Crystal; Symmetry; Functional; Calculated electronic band gap [eV]; experiment
LiTlI₄; I-4, no. 82; G0W0 with spin-orbit coupling; 2.57; -
Cs2Rb6K6Si4Te3F24; R-3m; DFT-HSE06; 3.05; -
La₂₃EuCu₂₃ZnBi₃₂; P1, no. 1; DFT-HSE06; 0.57; -
Au₂SiS₃; P-1, no. 2; DFT-HSE06; 3.23; -
MgFe5V6O24; P-1; r2SCAN+U; 0.60; -
Li₂ZnSi₂Te₂Se₄; P1, no. 1; DFT-HSE06; 2.54; -
Tl₃NbO₄; Pmn2₁, no. 31; DFT-HSE06; 2.99; -
β-HgCrO₄; -; DFT-HSE06; 2.73; -
ScAlO3 perovskite; Pnma; DD-RSH-CAM; 8.24; -
YCdScTe4; Imma; DFT-HSE06; 0.59; -
MgSi₄C₄O; P3m1, no. 156; an optimally tuned hybrid; 2.53; -
Ba₂₄AuZr₅O₃₄(O₂); P1, no. 1; r2SCAN0; 3.16; -
Cu3Sc2GaO6; P6322; DFT-HSE06; 3.50; -
ordered Hg₀.₂₅Zn₃.₇₅Ga₀.₅Al₀.₅S₄Cl₃; P2, no. 3; r2SCAN+rVV10; 1.89; -
Rb₃VO₄; Pnma, no. 62; DFT-HSE06; 5.51; -
TiReSi₄; P4/mmm, no. 123; DFT-r2SCAN; 0.00; -
MnNb₃₅N₁₈; P1, no. 1; DFT-r2SCAN; 0.00; -
wurtzite MgSe; P6₃mc, no. 186; DFT-HSE06; 3.68; MgSe (zinc blende, F-43m): band gap 4.05 eV (300 K)
RbBa₃BiZn₂Ge₃O₁₄; P2₁, no. 4; DFT-r2SCAN; 1.63; -
PdSn₄Te₄; P-43m, no. 215; DFT-HSE06; 0.00; -
Ag2ZnGeS4; Pc; DD-r2SCANH with spin-orbit coupling; 2.61; Ag2ZnGeS4 (phase not stated): band gap 2.5 eV (powder)
BiO₂; Pna2₁, no. 33; G0W0 with spin-orbit coupling; 2.41; BiO2 (C2/c): band gap 2.0 eV (powder)
Ca₁₅Ge₉O₃₂; P1, no. 1; DFT-HSE06; 3.82; -
Sn₂TeI₂; R-3m, no. 166; G0W0 with spin-orbit coupling; 1.22; -